CuLuO3(210) [Pnma, no. 62] by r²SCAN+U+rVV10 (remark: may be polar) => surface energy 1.62 J/m^2
Au3OsPd8Sn12(021) [P2/m, no. 10] by r2SCAN meta-GGA => surface energy 0.96 J/m^2
LaYS4 [P21] by HSE06 hybrid DFT => calculated E_g (direct) 1.71 eV, calculated band gap including spin-orbit coupling 1.05 eV
Ca2HgPd9 [P4/mmm, no. 123] by r2SCAN meta-GGA => mean atomic volume 16.8 Å^3/atom
TiSb2 [C2/m] by DFT (PBEsol) => D_calc 7.43 g/cc, formation energy with respect to competing phases 112 meV atom⁻¹, Fermi-level density of states 0.40 per eV per atom
Na2Ca6Mn8Si15H3O42(BO3) [P1], gap: HSE06, wavelength: 589, thickness: 500 by r²SCAN+U with independent particles and HSE06's gap => absorption coefficient at 589 nm 0.00 per μm, theoretical maximum solar cell efficiency for a film 500 nm thick 0.0 %, ε_∞ (IPA) 2.88, reciprocal dispersive power 55.3
LaAc3O3(O2)3 [C2/m], no spin by HSE06 hybrid DFT => mean atomic volume 15.8 Å^3/atom
BiS6Y3 [C2/m, no. 12] by r²SCAN+rVV10 => net magnetization 0.00 μB/atom
NiCu8P3 [P63], (0001) surface by r2SCAN meta-GGA => r²SCAN adsorption energy E_ads of molecularly adsorbed H2 -0.18 eV
O3SiSn [P2/c, no. 13] by r2SCAN meta-GGA => mean atomic volume 14.9 Å^3/atom
RhPd3Si2 [Pn-3m] by r2SCAN meta-GGA => calculated bandgap energy 0.00 eV
CsMgF3 [Pm-3m], (110) surface by r²SCAN+rVV10 => surface energy 0.59 J/m^2
GeS2 [P63mc] by vdW-DF-cx => net magnetization 0.00 μB/atom
P2S9Si6 [P-43m, no. 215] by HSE06 hybrid DFT => calculated bandgap energy 3.20 eV
As4C5Ti7 [R-3m, no. 166] by r2SCAN meta-GGA => net magnetization 0.00 μB/atom
O5Ta2 [C2/m, no. 12] by r2SCAN meta-GGA => B_0 118 GPa
Mn2O5Ti [P-1, no. 2] by HSE06 hybrid DFT => E_f -2.37 eV atom⁻¹
NNd5Se4(11-1) [C2/m, no. 12] by DFT (PBEsol) => workfunction 2.83 eV
CuNb2O6 [Immm] by r²SCAN+U => mean atomic volume 11.8 Å^3/atom [lab value: CuNb2O6 (Pbcn): volume = 11.26 Å³/atom (diffraction)]
CaLi8(110) [I4/mmm, no. 139] by r2SCAN meta-GGA => surface energy 0.44 J/m^2
NbRbSe2 [P21/m, no. 11] by r²SCAN+rVV10 => formation energy E_f of the most favorable swap defect between two different elements 4.59 eV
BrS4Sc4 [I4/m, no. 87] by r2SCAN meta-GGA => D_calc 3.57 g/cc, formation energy with respect to competing phases 43 meV atom⁻¹, cohesive energy (E_coh) 5.35 eV atom⁻¹, Fermi-level density of states 0.36 per eV per atom
Ca2Fe2KLa2O12SbTi [P-1, no. 2] by r2SCAN meta-GGA => B_0 72 GPa
AtCuIn31P31 [Cm, no. 8] by r²SCAN+rVV10 => B_0 68 GPa